Computed values

1. FeCo6Ga3 (P21/m), -1.5% uniaxial strain along [100]: r2SCAN volume 11.5 Å³ per atom
2. Mg2Zr2Sc (I4/mmm): LDA volume 21.3 Å³ per atom
3. C6H14N2O10 (P-1, No. 2): r2SCAN+D3(BJ) volume 8.2 Å³ per atom; vs observed: volume = 8.50 Å³/atom (93 K, diffraction)
4. SrCa4MgS6 (C2/m, No. 12): HSE06 volume 23.0 Å³ per atom